DFT results

formula; space group; system; method; average volume per atom [Å3/atom]; measured
CoFe; Cm; +0.8% uniaxial strain along [100]; MACE-MPA-0 (machine-learned potential); 11.7; unstrained CoFe (Pm-3m): volume 11.66 Å³/atom (diffraction)
Fe6Co5Pd; No. 47; -; PBEsol; 11.4; -